Simulation summary

Within r²SCAN+rVV10, CoPt3GeSi3 (Pm) is found to have a N(E) within ~0.2 eV of EF of 0.273 states/eV per atom.
Within LDA, Ta4RuCo4Ni (P4/mmm) (remark: doubtful) is found to have a net magnetization of 0.11 μB per atom.
Within WC, Ge5Si4C (Imm2) is found to have a theoretical band gap of 0.00 eV.
SrCuGa (P63/mmc) was studied in PBEsol, where its softest optical mode frequency at q = 0 (negative if unstable) equals 73.64 cm-1.
Within HSE06+D3, Ne (Fm-3m) is found to have a theoretical band gap of 14.65 eV. Measurements on Ne (Fm-3m) find a band gap of 21.58 eV (at an unstated temperature, by optical transmission, on a film).
HfTiMo2Si8 (P2) was studied in rev-vdW-DF2, where its N(E) within ~0.4 eV of EF equals 0.352 states/eV per atom.
Ta2AlSe2 (R-3m) was studied in rev-vdW-DF2, where its N(E) within ~0.2 eV of EF equals 0.467 states/eV per atom.
Co2NiPd3 (P3m1) was studied in TPSS, where its net magnetization equals 0.91 μB per atom.
Within r²SCAN+D3(BJ), C4H8N3O4As (P1) (pressure: 1 GPa) (remark: doubtful) is found to have a b lattice parameter of 6.189 angstrom.
Ag2CdSiS2Se2 (C2) (+1.6% uniaxial strain along [010]) was studied in PET-OMat-S (machine-learned potential), where its average volume per atom equals 24.6 Å³ per atom.
Within PBEsol, HfO2 (P42/nmc) (-1.6% strain applied along the [110] axis) is found to have an average volume per atom of 10.7 Å³ per atom. As measured, unstrained HfO2 (P21/c) has a volume of 11.53 Å³/atom (diffraction).
Within r2SCAN, CoNi3 (P-6m2) (+1% isotropic strain within the (0001) plane) is found to have an average volume per atom of 10.7 Å³ per atom.
Within HSE06, scheelite-type CaMoO4 (I41/a) (+1.6% biaxial strain in the (100) plane, other dimensions held) is found to have a theoretical band gap of 5.06 eV. Measurements on unstrained CaMoO4 (tetragonal scheelite, I41/a) find a band gap of 3.79 eV (powder, UV-vis diffuse reflectance).
Within r2SCAN, Nb6AlPb (Pm-3) is found to have a crystal density of 8.980 g/cm³, a ⟨dNN⟩ of 2.628 angstrom, a lattice parameter along the a axis of 5.270 angstrom and an average Pb-site bond length (12 nearest neighbors) of 2.972 angstrom.
Within HSE06, UVC2 (Pnma) ([001] axis strained by +2.25%, remaining dimensions unchanged) is found to have a N(E) within ~0.4 eV of EF of 0.565 states/eV per atom.
PdGa6 (P4/mmm) was studied in LDA (remark: doubtful: it includes the strain energy of another functional's geometry), where its formation energy equals -0.12 eV atom⁻¹.